Simulation summary

formula; symmetry; case; theory; remark; result; measured
trigonal Al5GaAs6; P31m; -; PET-MAD-S 1.6 (machine-learned potential); -; volume 22.9 Å³/atom; -
monoclinic SnGeSb2Te5; Cm; +2% biaxial strain in (010), no Poisson relaxation; BLYP; -; calculated band gap 0.00 eV; -
Fe2Pt3Ni3; Pmm2; +2.4% biaxial strain in the (001) plane; PBEsol; -; "longest distance from Pt to its first shell of neighbours 2.754 Å; strain normal to the (001) plane -1.895 %"; -
hexagonal Ni6Si2Ge; P-6; at a pressure of 20 GPa; LDA; -; density of states within about 0.2 eV of the Fermi level 0.382 states/eV per atom; -
Cs4MgAs2Cl12; R-3m; -; PBEsol; -; calculated smallest direct gap 3.124 eV; -
Ti2WVO8; Cmmm; -; r2SCAN+rVV10; not the ground state; "density of states within about 0.4 eV of the Fermi level 0.332 states/eV per atom; spin polarisation near the Fermi level 58.08 %; largest spin moment on one atom 1.674 μB"; -
hexagonal LuH2Cl; P6/mmm; -; PBE; -; "elastic constant C44 7.72 GPa; Poisson's ratio (Hill average) 0.295"; -
tetragonal MgGeO3; I4/mcm; -; PBE; -; volume 9.9 Å³/atom; MgGeO3 (C2/c): volume 10.88 Å³/atom (293 K, diffraction)
rhombohedral VAlO3; R32; -; PBEsol; -; formation energy -2.66 eV/atom; -
trigonal Mo2Co2NiSi4; P3m1; +3% biaxial strain in (0001), no Poisson relaxation; PBEsol; -; "mean distance to the nearest neighbour 2.357 Å; shortest distance from Si to its first shell of neighbours 2.312 Å; longest distance from Si to its first shell of neighbours 2.805 Å"; -
chalcopyrite MgSiAs2; -; -; PBEsol; -; "shear modulus (Hill average) 27.00 GPa; Young's modulus (Hill average) 70.81 GPa; elastic constant C11 99.37 GPa; elastic constant C12 45.87 GPa; elastic constant C13 53.17 GPa"; -
PtCo3Ge2Si2; Pm; +1% uniaxial strain along [001]; r2SCAN; -; "longest distance from Co to its first shell of neighbours 2.948 Å; mean transverse strain -0.318 %"; -